compound & space group & case & functional & remark & result & expt. \\
\hline
ordered WS1.75Se0.25 & P3m1 & +1% biaxial strain in the (0001) plane & PET-MAD-S 1.6+D3(BJ) (machine-learned potential) & - & volume per atom 18.6 A^3/atom & - \\
ordered InP0.5Sb0.5 & Cm & - & DFT (LDA) & - & minimum first-shell distance around P 2.662 Å; longest center-to-vertex distance in the P coordination polyhedron 2.799 Å & - \\
α-NaS & - & at 1 GPa & HSE06@PBE & - & calculated min. direct gap 2.814 eV & - \\
Cu6S4SeTe & P3m1 & - & DFT (PBEsol) & - & D(E) averaged from about 0.4 eV below to about 0.4 eV above EF 0.724 states/eV per atom; G_Hill 13.23 GPa; isotropic Young's modulus in the Voigt–Reuss–Hill (VRH) scheme 37.78 GPa; C11 98.45 GPa; C12 78.90 GPa; C13 77.53 GPa & - \\
LaYPt4Ga4 & P4mm & -1% biaxial strain in the (001) plane & DFT (PBEsol) & doubtful & Fermi-level density of states 0.618 states/eV per atom & - \\
MnAuSb & P4/nmm & - & DFT (PBEsol) & - & D(E) averaged from about 0.2 eV below to about 0.2 eV above EF 0.547 states/eV per atom; spin polarization ratio near the Fermi energy -14.06 %; highest spin moment of any atom 3.344 μ_B & MnAuSb (F-43m): ordered moment 4.2 μB (for Mn) \\
PtWS4 & P-6m2 & - & PBE+D3(BJ) & - & calculated density 7.756 g/cm³; mean nearest-neighbour distance 2.424 Å; cell length a 3.242 Å; c 11.93 Å; mean bond length between the Pt site and its 6 nearest neighbours 2.419 Å & - \\
NbBiSe4 & P-6m2 & - & PBE+D3(BJ) & - & cell length a 3.565 Å; c 13.04 Å; calculated density 7.145 g/cm³; mean nearest-neighbour distance 2.751 Å & - \\
VCdBaO4 & I4mm & - & LDA+U & - & net magnetic moment μ 0.14 Bohr magnetons per atom & - \\
BaPbHf2O6 & Amm2 & - & rSCAN & - & heat of formation -3.31 eV atom⁻¹ & - \\
AsTe & Fm-3m & +0.5% biaxial strain in the (111) plane & DFT (PBE) & - & total energy per atom referenced to zero strain 0.109 meV/atom; average in-plane stress (σxx + σyy)/2 (tensile > 0) 0.220 GPa & - \\
ZrMoO5 & I4mm & at 4 GPa & HSE06@PBE & - & calculated min. direct gap 2.727 eV & - \\
NiPtCoFe & Pmmm & -1.5% uniaxial strain along [010] & RPBE & - & D(E) averaged from about 0.2 eV below to about 0.2 eV above EF 0.669 states/eV per atom; spin polarization ratio near the Fermi energy -42.04 %; highest spin moment of any atom 2.889 μ_B & - \\
SnGeSb2Te5 & Cm & +2% biaxial strain in the (010) plane & PET-OMat-S (machine-learned potential) & - & total energy per atom referenced to zero strain 4.464 meV/atom; average in-plane stress (σxx + σyy)/2 (tensile > 0) 0.970 GPa & - \\
MnP-type FeAs & - & at 20 GPa & DFT (PBE) & - & longest center-to-vertex distance in the Fe coordination polyhedron 2.407 Å; volumetric change -10.02 % & - \\
ordered AlTa0.5Nb0.5O4 & C222 & at 3 GPa & DFT (PBE) & - & calculated min. direct gap 2.036 eV & - \\
C2/c FeSiO3 clinopyroxene & - & spins alternating (001) planes & revTPSS & - & highest spin moment of any atom 3.540 μ_B & - \\
ordered Ta0.25Nb0.75P & C2 & +2.25% uniaxial strain along [100] & DFT (r2SCAN) & - & longest center-to-vertex distance in the Nb coordination polyhedron 2.587 Å; mean ε_trans -0.470 % & - \\
orthorhombic perovskite TiBaO3 & - & -1.2% biaxial strain in the (100) plane & SevenNet-l3i5 (machine-learned potential) & - & volume per atom 13.4 A^3/atom & unstrained TiBaO3 (Amm2): volume 12.85 Å³/atom (diffraction) \\
ScBiAl2O6 & R3 & on the lattice of ScBiFe2O6 & DFT (PBE) & - & calculated energy gap 3.43 eV & - \\
ordered Mg0.5Zn0.5SiN2 & P21 & -4.5% uniaxial strain along [001] & DFT (LDA) & - & conduction-band effective mass 0.36 m0 & - \\
ordered Ga0.125Al0.875N & Cm & - & DFT (PBEsol) & - & directionally averaged hole effective mass (harmonic mean) 0.725 m0 & - \\
Hf4CN3 & I4/mmm & at 4 GPa & DFT (r2SCAN) & - & cell length a 4.517 Å; c 9.067 Å; calculated density 13.79 g/cm³; mean nearest-neighbour distance 2.244 Å; minimum first-shell distance around Hf 2.219 Å; longest center-to-vertex distance in the Hf coordination polyhedron 2.314 Å & - \\
AlTaO4 & P-4m2 & at 4.5 GPa & DFT (r2SCAN) & - & calculated min. direct gap 3.568 eV & - \\
α-AlLiO2 & R-3m & -1% biaxial strain in the (0001) plane & WC & - & total energy per atom referenced to zero strain 2.479 meV/atom; average in-plane stress (σxx + σyy)/2 (tensile > 0) -4.982 GPa & - \\
SiO2 & P6222 & at 10 GPa & non-SCC DFTB (tight binding) & - & volume per atom 12.2 A^3/atom & SiO2 (P6222) at ambient pressure: volume 13.23 Å³/atom (diffraction) \\
AgAlSSe & R3m & - & DFT (PBE) & - & volume per atom 24.1 A^3/atom & - \\
VNb2Hf2C5 & R3m & at 3 GPa & DFT (PBEsol) & - & volume per atom 10.9 A^3/atom & - \\
ordered Li0.5K0.5F & P4/mmm & - & DFT (PBE) & - & calculated energy gap 5.58 eV & - \\
Al2Cu3Ni3 & R-3m & on the lattice of Ni3Cu3Sn2 & LDA (VWN) & - & D(E) averaged from about 0.2 eV below to about 0.2 eV above EF 0.562 states/eV per atom & - \\
GaB3N2P2 & P3m1 & - & DFT (LDA) & - & D(E) averaged from about 0.2 eV below to about 0.2 eV above EF 0.228 states/eV per atom & - \\
Sn2ZrO & Cmmm & - & DFT (PBEsol) & - & cell length a 5.752 Å; b-axis length 7.080 Å; c 7.699 Å; calculated density 7.301 g/cm³; mean nearest-neighbour distance 2.521 Å & - \\